Calculations on copper niobium antimonide (CuNb$_2$Sb$_3$) in P$\bar{4}$m2, No. 115 (+0.75% uniaxial deformation along [001]) with hybrid DFT (HSE06) yield a lowest optical phonon at the zone centre (negative if imaginary) of 93.31 cm⁻¹.
With hybrid DFT (HSE06), we obtain for cesium thallium barium bromide (CsTlBa$_2$Br$_6$) in R3, No. 146 a calculated smallest direct gap of 5.317 eV.
Calculations on orthorhombic OsB2 in Pmmn (at 1.5 GPa) with PET-OMat-S (machine-learned potential) yield a volume of 9.2 Å³/atom. Experimentally, OsB2 (Pmmn) at ambient pressure has a volume of 9.14 Å³/atom (diffraction).
With DFT (PBEsol), we obtain for intermetallic NaLi$_2$Bi in R3m, No. 160 a volume of 25.6 Å³/atom.